How well do first-principles methods describe L10 TiHg?

Volume: calculated: LDA 17.27 Å³/atom; GGA-PBEsol 17.9 Å³/atom | measured: 18.29 Å³/atom (diffraction)